First-principles data

With HSE, we obtain for BeZnSi2As4 (I-42m, no. 121) a total magnetic moment per atom of 0.00 μB/atom.

Calculations on yttrium zirconium antimonide (Y3Zr2Sb3) (P6_3/mcm, no. 193) with GGA-PBEsol yield a volume per atom of 24.3 A^3/atom.

With r²SCAN, we obtain for La2Ni15In11 (Cm) a bulk modulus of 121 GPa.

With r²SCAN, we obtain for ScPt2Si (Pnma) a G of 69 GPa and a modulus of elasticity of 183 GPa.

With r²SCAN, we obtain for magnesium zinc tin sulfide (Mg3Zn12SnS16) (I-43m, no. 217) a ρ of 3.70 g/cm^3, a decomposition energy (negative if stable) of 66 meV atom⁻¹ and an E_coh per atom of 3.29 eV atom⁻¹.

Calculations on the (311) surface of TaZn3 (Pm-3m) with GGA-PBEsol yield a γ_surf of 2.31 J m⁻².

Calculations on Al28C21F (R3, no. 146) (no spin) with r²SCAN yield a formation energy per atom of -0.24 eV atom⁻¹.

With r²SCAN, we obtain for interstitial oxygen in zirconium germanide (ZrGe2) (Cmcm, no. 63) (remark: sensitive to the k-mesh) a binding energy (BE) of one additional O atom of 1.28 eV.

With GGA-PBEsol, we obtain for La16MnCu15Sb32 (I-42m) a volume per atom of 24.1 A^3/atom.

Calculations on Nd2Ni2Rh intermetallic (Cmce, no. 64) with r²SCAN yield a G of 24 GPa and a modulus of elasticity of 67 GPa.

With HSE, we obtain for KCaBr3 (Cmcm) a calculated band-gap energy of 5.71 eV.

Calculations on Th3CoSi2 (Pnma) with r²SCAN yield an energy cost of the most favourable interchange of two atoms of different species of 1.28 eV.

With r²SCAN, we obtain for ThRh3Zn2 (P-3m1) a G of 32 GPa and a modulus of elasticity of 90 GPa.

With HSE, we obtain for barium gold sulfide (BaAu2S2) (I4_1/amd, no. 141) a calculated smallest direct band-gap energy E_g,dir of 2.56 eV. Experiment gives it a band gap of 2.49 eV.

Calculations on ordered Rb0.75Li0.25O2(101) (I4/mmm, no. 139) with r²SCAN (remark: perhaps lowered by a distortion) yield a γ_surf of 0.31 J m⁻².

Calculations on Hf3GeO8 (I-42m, no. 121) with PBE0 yield an E_g^PBE0 of 7.15 eV.

With r2SCAN+rVV10, we obtain for cubic SnTe a ρ of 6.46 g/cm^3, an E_coh per atom of 3.27 eV atom⁻¹ and a DOS at the Fermi level of 0.002 per eV per atom. Experimentally, it has a density of 6.5 g/cm³ and a cohesive energy of 568 kJ/mol (heats of formation).

Calculations on LiAu5Zn2 intermetallic (Pbam, no. 55) with r²SCAN yield a bulk modulus of 118 GPa.

With HSE, we obtain for copper beryllium gallium sulfide (CuBe2GaS4) (I-42m, no. 121) a calculated band-gap energy of 3.41 eV.

With HSE, we obtain for thallium scandium tantalum oxide (TlSc15Ta16O64) (C2, no. 5) a calculated electronic band gap E_g with SOC included of 4.89 eV.

With r²SCAN, we obtain for scandium hafnium nitride (Sc5HfN4) (C2/m, no. 12) a formation energy per atom of -1.71 eV atom⁻¹.

Calculations on AlB2-type CaGa2 with r²SCAN yield a calculated band-gap energy of 0.00 eV.

Calculations on CaPd3P16F48 (R3m, no. 160) with r2SCAN+rVV10 yield a formation energy per atom of -2.42 eV atom⁻¹.

With r2SCAN+rVV10, we obtain for the (112) surface plane of SrAgSn3 intermetallic (I4mm, no. 107) a γ_surf of 0.58 J m⁻².

With the study of a defect (r2SCAN, against HSE06's band edges), we obtain for interstitial hydrogen in magnesium scandium oxide (MgSc2O4) (Fd-3m, no. 227) an energy of formation of the defect with the Fermi energy at the gap centre, in the growth limit that favours it of 1.12 eV.

With r²SCAN, we obtain for Y4PtO4(PO4)3 (P1, no. 1) a formation energy per atom of -2.84 eV atom⁻¹.

With r2SCAN+rVV10, we obtain for RbSeS4(11-1) (P-1, no. 2) (remark: perhaps lowered by a distortion) a γ_surf of 0.20 J m⁻².

Calculations on niobium cobalt boride (NbCoB2) (Pnma, no. 62) with r²SCAN yield a maximum local magnetic moment of 1.12 Bohr magnetons, a magnetisation μ_0M of 0.00 T, an absolute spin polarisation at the Fermi level of 0.00 % and a lowest energy among non-FM spin configurations, referenced to FM of -18 meV per magnetic atom.

With HSE, we obtain for rubidium thulium tungsten oxide (RbTmW2O8) (P-1, no. 2) a formation energy per atom of -2.57 eV atom⁻¹.

With r2SCAN, against HSE06's band edges, we obtain for chromium-site phosphorus in potassium lanthanum chromium oxide (KLaCr2O8) (P2_1/c, no. 14) a donor level below the CBM of 3.87 eV, a distance of the deepest charge transition level from the closer band edge of 1.83 eV, an E_A − E_V of 1.83 eV, a classical barrier for nonradiative carrier capture of 0.47 eV and an acceptor PL peak energy of 1.33 eV.

Calculations on La10Bi8O27 (P1) with r²SCAN yield a formation energy per atom of -2.66 eV atom⁻¹.

Calculations on LaPdIn intermetallic (P-62m, no. 189) with HSE yield a calculated band-gap energy of 0.00 eV.